Calculated properties

Crystal  Symmetry  Theory  Remark  Result  expt.
Ra₂LaRuO₆  Fm3̄m  HSE06  -  calculated least direct gap 2.47 eV  -
C₅H₇NO₅S  P2₁/c  HSE06  -  calculated least direct gap 6.21 eV; calculated band gap with spin-orbit coupling 6.10 eV  -
Ba2LaSbO6  R-3  HSE06  -  calculated least direct gap 5.92 eV; calculated band gap with spin-orbit coupling 5.86 eV; calculated least direct gap with spin-orbit coupling 5.93 eV  -
Ba₇Mn₈V₂O₁₀F₂₃  Cmmm  HSE06  -  calculated least direct gap 0.84 eV  -
BaAgMgF₇  P2₁/c  HSE06  -  calculated least direct gap 2.90 eV  -
PtSi₃As₂  P1  HSE06  -  calculated least direct gap 1.25 eV; calculated band gap with spin-orbit coupling 0.76 eV; calculated least direct gap with spin-orbit coupling 1.25 eV  -
NaInSiF₆  P312  r²SCAN  -  calculated least direct gap 4.75 eV  -
Na₂Ca₃Si₃O₁₀  C2/c  r²SCAN  -  calculated least direct gap 5.24 eV  -
YZn₃As₃  Ama2  HSE06  -  calculated least direct gap 1.52 eV; calculated band gap with spin-orbit coupling 0.73 eV  -
LiV₃O₈  P2₁/m  GW (G₀W₀@r2SCAN)  -  calculated least direct gap 3.39 eV; quasiparticle weight at valence top 0.71; quasiparticle weight at conduction bottom 0.71  -
Sr₂La₃PaN₆  C2/m  r²SCAN  -  calculated least direct gap 0.99 eV; calculated band gap with spin-orbit coupling 0.82 eV  -
C₁₄H₁₄Cl₂Sn  C2/c  HSE06  -  calculated least direct gap 3.89 eV; calculated band gap with spin-orbit coupling 3.74 eV; calculated least direct gap with spin-orbit coupling 3.90 eV  -
KV₂(PO₄)₃  Cc  HSE06  -  calculated least direct gap 2.74 eV  -
LiPuO₂(PO₄)  P1̄  HSE06  -  calculated least direct gap 3.19 eV  -
K₂MgP₂S₆  P2₁/c  HSE06  -  calculated least direct gap 4.29 eV; calculated band gap with spin-orbit coupling 4.17 eV  -
ordered Ge₀.₅Si₀.₅  Pmma  GW (G₀W₀@r2SCAN)  -  calculated least direct gap 1.28 eV; quasiparticle weight at valence top 0.78; quasiparticle weight at conduction bottom 0.79; calculated band gap with spin-orbit coupling 1.00 eV; calculated least direct gap with spin-orbit coupling 1.24 eV  Ge0.5Si0.5 (alloy, amorphous): optical gap 1.45 eV (film, hydrogenated a-Si,Ge:H, about 50 at.% Ge, glow discharge, Tauc plot)
Fr₂AgIrF₆  Fm3̄m  r²SCAN  -  calculated least direct gap 1.95 eV; calculated band gap with spin-orbit coupling 1.62 eV; calculated least direct gap with spin-orbit coupling 1.62 eV  -
BiIrO₄  C2/c  HSE06  -  calculated least direct gap 0.42 eV  -
ordered K₀.₅Na₀.₅BiCl₄  P2/m  HSE06  -  calculated least direct gap 3.38 eV; calculated band gap with spin-orbit coupling 2.77 eV; calculated least direct gap with spin-orbit coupling 2.77 eV  -
AgCuSe  Cm  HSE06  -  calculated least direct gap 1.09 eV; calculated band gap with spin-orbit coupling 1.07 eV  -
NiSCl  Pmmn  HSE06  -  calculated least direct gap 0.37 eV  -
BaSnO₃  P2₁/c  HSE06  -  calculated least direct gap 4.10 eV; calculated band gap with spin-orbit coupling 4.09 eV; calculated least direct gap with spin-orbit coupling 4.09 eV  BaSnO3 (Pm-3m): smallest direct gap 3.5 eV (single crystal, onset of direct absorption, approximate, ellipsometry); BaSnO3 (perovskite, Pm-3m): band gap 3.1 eV
Cu₁₀Zn₂Sb₄S₁₃  I4̄2m  HSE06  -  calculated least direct gap 1.69 eV; calculated band gap with spin-orbit coupling 1.50 eV; calculated least direct gap with spin-orbit coupling 1.66 eV  -
PrVO4  I41/amd  HSE06  4f levels left out  calculated least direct gap 4.53 eV  band gap 3.06 eV (optical absorption)
RbTl₂YCl₆  R3  HSE06  -  calculated least direct gap 5.43 eV; calculated band gap with spin-orbit coupling 4.92 eV; calculated least direct gap with spin-orbit coupling 5.06 eV  -
Nb3Cl8  P-3m1  HSE06  -  calculated least direct gap 1.35 eV  -
lepidocrocite (FeO₂H)  Cmcm  HSE06  -  calculated least direct gap 3.25 eV  -
NaOCN  R3m  HSE06  -  calculated least direct gap 6.15 eV; calculated band gap with spin-orbit coupling 5.95 eV  -
Sr₂CrTaO₆  I4/m  HSE06  -  calculated least direct gap 4.24 eV; calculated band gap with spin-orbit coupling 3.93 eV  -
Cs₈ZrMo₆O₂₄  C2/m  HSE06  -  calculated least direct gap 5.47 eV; calculated band gap with spin-orbit coupling 5.46 eV  -
BaPtH₆  R3̄m  r²SCAN  -  calculated least direct gap 3.56 eV; calculated band gap with spin-orbit coupling 3.14 eV  -
MnIn₂GaO₆  P1  HSE06  -  calculated least direct gap 2.89 eV  -